hcp zinc metal (+2.25% isotropic strain within the (11-20) plane) was studied in vdW-DF, where its volume equals 15.8 Å³ per atom. Measurements on unstrained Zn (P63/mmc) find a volume of 15.21 Å³/atom (diffraction). Within MACE-MPA-0 (machine-learned potential), manganese disulphide (MnS2) [Pa-3, no. 205] (-2.25% [111] uniaxial strain, lateral dimensions fixed) is found to have an energy relative to the unstrained cell of 6.272 meV/atom and a uniaxial stress, positive in tension of -6.743 GPa.